Q: What does r²SCAN give for chloromagnesite (MgCl$_2$) (remark: doubtful)?
A: The hole effective mass (harmonic mean over directions) is 1.268 m_0.

Q: What does MACE-MPA-0 (machine-learned potential) give for Mn$_2$CuCoGe$_2$ in P$\bar{6}$m2, No. 187 (+0.8% uniaxial strain along [1-100])?
A: The strain energy E$_s$ is 0.450 meV per atom and the σ (uniaxial, tension positive) is 1.349 GPa.

Q: What does PBEsol give for BaS$_2$ in C2/c, No. 15 (+1% biaxial strain in the (001) plane)?
A: The average volume per atom is 29 Å³ per atom.
When unstrained BaS2 (C2/c) is measured, the volume is 29.04 Å³/atom (diffraction).

Task: estimate the GFN1-xTB (tight binding) result for zinc-blende GeC (+3% biaxial strain in the (001) plane) (remark: doubtful).
Answer: electron effective mass 0.31 m_0